With DFT-PBEsol, we obtain for Al6NiTi12Si17 (Amm2) an average volume per atom of 14 Å^3/atom. With r2SCAN+rVV10, we obtain for Ag2CsI3 (P-4m2) an average volume per atom of 38 Å^3/atom. In experiments on Ag2CsI3 (Pnma), the volume is 39.52 Å³/atom (diffraction). With DFT-r2SCAN, we obtain for BeV2Ta3Si3 (Pnma) an average volume per atom of 14 Å^3/atom. With DFT-r2SCAN, we obtain for Ga3IrTa6 (Amm2) an average volume per atom of 17 Å^3/atom.